Calculated properties

[r2SCAN+rVV10] Mg3SnSe4 (I-42m): cell volume per atom = 28.6 Å³ per atom
[r2SCAN] MgNi4In8 (I4/mmm): cell volume per atom = 18.5 Å³ per atom
[r2SCAN] Au4 Ba2 Mg1 Si3 (P4̄m2): cell volume per atom = 21.9 Å³ per atom
[r2SCAN+rVV10] Ba1 Ca2 P1 Sb1 (P4mm): cell volume per atom = 37.7 Å³ per atom
[r2SCAN] KCaCuH4 (P21/m): cell volume per atom = 14.5 Å³ per atom
[r2SCAN] Cr4Ni (Fmmm): cell volume per atom = 12.4 Å³ per atom
[r2SCAN+U+rVV10] F5 Mo1 (C2/c): cell volume per atom = 13.1 Å³ per atom; vs experiment: F5 Mo1 (C2/m): volume 14.65 Å³/atom (diffraction)
[r2SCAN] Au2 Si2 Sr1 (P4/nmm): cell volume per atom = 19.9 Å³ per atom; vs experiment: Au2 Si2 Sr1 (I4/mmm): volume 19.36 Å³/atom (diffraction)
[r2SCAN] As2 Pd2 Sr1 (I4/mmm): cell volume per atom = 19.9 Å³ per atom
[r2SCAN] As1 Fr2 Na1 O4 (P2₁/m): cell volume per atom = 20.2 Å³ per atom
[r2SCAN] CuRhAsO6 (P-31c): cell volume per atom = 10.0 Å³ per atom
[r2SCAN+rVV10] C17H12Cl4N2O4 (P-1): cell volume per atom = 11.5 Å³ per atom
[r2SCAN+U] Co2 O6 Pa1 (P3̄1m): cell volume per atom = 10.7 Å³ per atom
[r2SCAN] Rb2MgCdF6 (Fm-3m): cell volume per atom = 15.1 Å³ per atom
[r2SCAN+rVV10] Au1 Cl2 F2 Tl1 (C2/c): cell volume per atom = 22.4 Å³ per atom
[r2SCAN] YAl2 (Fd-3m): cell volume per atom = 20.2 Å³ per atom
[r2SCAN+rVV10] Mn1 O6 Pd1 (P1): cell volume per atom = 11.5 Å³ per atom
[r2SCAN] Au1 Fe1 Sb4 (P2/m): cell volume per atom = 23.8 Å³ per atom
[r2SCAN] Zr3RhPt2Al3 (P-62m): cell volume per atom = 17.6 Å³ per atom
[r2SCAN] Cr1 Ni1 Pt1 (Imm2): cell volume per atom = 13.0 Å³ per atom
[r2SCAN+U] O6 Pu1 Te2 (P2₁/c): cell volume per atom = 15.3 Å³ per atom; vs experiment: volume 14.92 Å³/atom (diffraction)
[r2SCAN+rVV10] Al1 H1 S2 (Cmc2₁): cell volume per atom = 17.3 Å³ per atom
[r2SCAN] Al1 Mg1 Pd2 Sr2 (Ibam): cell volume per atom = 25.0 Å³ per atom
[r2SCAN+rVV10] Cs3KBr4 (Cmmm): cell volume per atom = 44.1 Å³ per atom
[r2SCAN] K2 Pu1 S4 Zr1 (P2/m): cell volume per atom = 25.0 Å³ per atom
[r2SCAN] Al5 Cu1 Ni2 Ti2 (P4/mbm): cell volume per atom = 14.2 Å³ per atom
[r2SCAN] U2N2S (P-3m1): cell volume per atom = 17.0 Å³ per atom
[r2SCAN+rVV10] C₁₈H₁₈Cu₃N₁₈Na₂O₆ (P1̄): cell volume per atom = 10.7 Å³ per atom
[r2SCAN] La1 Pd1 Y2 (Cmcm): cell volume per atom = 29.8 Å³ per atom
[r2SCAN+rVV10] Au1 Na5 Sb2 (R3̄m): cell volume per atom = 26.8 Å³ per atom
[r2SCAN+rVV10] Cs1 Cu2 Lu3 Te6 (C2/m): cell volume per atom = 30.8 Å³ per atom
[r2SCAN] Ca2 Eu1 Ir1 O6 (R3̄): cell volume per atom = 13.4 Å³ per atom